Computed values

PBE0@PBE gives rhombohedral ordered InTe0.5Se0.5 (R3m, #160) (under biaxial strain of -3% in the (0001) plane) a calculated energy band gap of 1.61 eV.
PBEsol predicts that B2 RuAl (Pm-3m, #221) has an elastic stiffness coefficient c44 of 136.9 GPa, a Poisson's ratio νH in the Hill approximation of 0.279, a polycrystalline longitudinal elastic wave velocity vl of 6.804 km/s, a polycrystalline shear wave velocity of 3.770 km/s and a θD from the mean sound velocity of 528.7 K. When RuAl (Pm-3m) is measured, the Poisson's ratio is 0.28 (polycrystal, experimental column of Table 8).
GLLB-SC predicts that orthorhombic Ti3SrBa2O9 (Cmmm, #65) (remark: doubtful) has a hole conductivity effective mass (directional harmonic mean) of 2.772 m0.
PBEsol gives Ag2PdBr4 (P4/mmm) (on the lattice of K2PdBr4) (remark: doubtful) an average ε∞ of 4.802 and an isotropically averaged refractive index n(λ → ∞) of 2.191.
r2SCAN gives Fe5Co2Ni3 (P4/mmm) a net spin moment of 1.97 μB/atom.
PBEsol gives tetragonal SnTiBa2O6 (P4/mmm, #123) (remark: doubtful) a hole conductivity effective mass (directional harmonic mean) of 1.093 m0.
MACE-MPA-0 (machine-learned potential) gives tetragonal Mn3Cd2O5 (I4/mmm, #139) (remark: without LO-TO splitting) a maximum zone-center phonon frequency (no LO-TO splitting) of 432 1/cm.
vdW-DF-cx gives hexagonal BiPd2As (P-6m2, #187) a N(EF) of 0.432 states/eV per atom and an avg. Fermi velocity vF of 8.185 10⁵ m/s.
MACE-MPA-0 (machine-learned potential) gives Lu2PtCoC2 (Pmmm) a V/N of 15.2 Å3/atom.
WC predicts that Li2ZnVO4 (P-6m2) has a V/N of 10.0 Å3/atom.
WC predicts that cubic AgFe3 (Pm-3m, #221) (remark: doubtful) has an avg. Fermi velocity vF of 2.927 10⁵ m/s.
PBEsol predicts that TiVN2 (Pmm2) has a density of states within about 0.2 eV of the Fermi energy of 0.784 states/eV per atom and an avg. Fermi velocity vF of 2.156 10⁵ m/s.
SevenNet-l3i5 (machine-learned potential) gives α-caesium lead triiodide (Pm-3m, #221) a V/N of 52.0 Å3/atom. In experiments on CsPbI3 (Pnma), the volume is 44.51 Å³/atom (295 K, diffraction).
PBEsol gives Sn2PbSi (P-4m2) a B0 of 45 GPa.
PBE gives Sr2HfSnO6 (P4/mmm) (at 10 GPa) a calculated energy band gap of 3.49 eV.
PBEsol predicts that hexagonal ordered Ge0.75Si0.25 (P63mc, #186) (+1.5% [0001]/[1-100] shear strain) has a mean NN distance of 2.423 Å, a min. Si–1NN distance of 2.415 Å and a largest Si–ligand distance in the first coordination shell of 2.425 Å.
PBE predicts that cubic trimagnesium diarsenide (Pn-3m, #224) has an E_f of -0.46 eV/atom. Experiment gives Mg3As2 (phase not stated) a formation enthalpy of -371.5 kJ/mol (298 K).
PET-MAD-S 1.6 (machine-learned potential) predicts that tetragonal Tl2BC2 (I4/mmm, #139) has an elastic stiffness coefficient c44 of 15.65 GPa.
r2SCAN gives orthorhombic ZnAgF3 (Pnma, #62) a V/N of 12.4 Å3/atom. When ZnAgF3 (Pm-3m) is measured, the volume is 11.77 Å³/atom (diffraction).
PET-OMat-S (machine-learned potential) predicts that rhombohedral Ga3Al4N5As2 (R3m, #160) has a B0 of 61 GPa.
PBE+D3(BJ) predicts that trigonal ordered Hg0.5Cd0.5S (P3m1, #156) has an E_f of -0.43 eV/atom.
PBE predicts that trigonal ordered Cd0.5Zn0.5O (P3m1, #156) (under biaxial strain of -2.25% in the (0001) plane) has a strain component in the direction normal to (0001) of 1.839 %.
PBE+D3+SOC gives t-tellurium (under biaxial strain of +1% in the (0001) plane) a strain energy of 1.029 meV/atom and an average in-plane stress (tensile positive) of 0.465 GPa.
LDA predicts that trigonal AlGaIn4N6 (P3m1, #156) (+1% strain applied along the [11-20] axis) has a hole conductivity effective mass (directional harmonic mean) of 0.166 m0, a strain energy of 0.733 meV/atom and a longitudinal stress in uniaxial tension (+) or compression (−) of 1.814 GPa.
PET-OMat-S (machine-learned potential) gives trigonal Mg2YbSb2 (P-3m1, #164) (under biaxial strain of +1.5% in the (0001) plane) (remark: doubtful: it relaxed to a cell whose proportions differ from the given one's by over 8%; without LO-TO splitting) a maximum zone-center phonon frequency (no LO-TO splitting) of 212 1/cm.
PET-OMAD-S (machine-learned potential) gives ZrTa3Si4 (Pmm2) a V/N of 16.2 Å3/atom.
HSE06@PBE gives orthorhombic ditantalum pentoxide (Cmmm, #65) a calculated energy band gap of 3.97 eV. Measurements on Ta2O5 (phase not stated) find a band gap of 3.9 eV.
PET-MAD-S 1.6 (machine-learned potential) gives cubic K3Bi (Fm-3m) a frequency of the lowest Γ-point optical mode (negative values denote imaginary frequencies) of 55.49 1/cm.
vdW-DF-cx gives rhombohedral ZnPbSSe (R3m, #160) a frequency of the lowest Γ-point optical mode (negative values denote imaginary frequencies) of 59.40 1/cm.
LAK gives rhombohedral Al3Cu (R-3m, #166) a calculated energy band gap of 0.00 eV.
PBEsol gives trigonal ZrCe2Se6 (P-3m1, #164) a density of 6.280 g/cm^3, a mean NN distance of 2.813 Å, a lattice parameter along the a axis of 4.871 Å, a cell length c of 10.88 Å and a mean first-shell distance ⟨R⟩ for the Se site of 3.116 Å.
PBE predicts that a free-standing 2D crystal of ordered In0.5Ga0.5O (remark: doubtful) has a CBM depth below vacuum of 5.56 eV.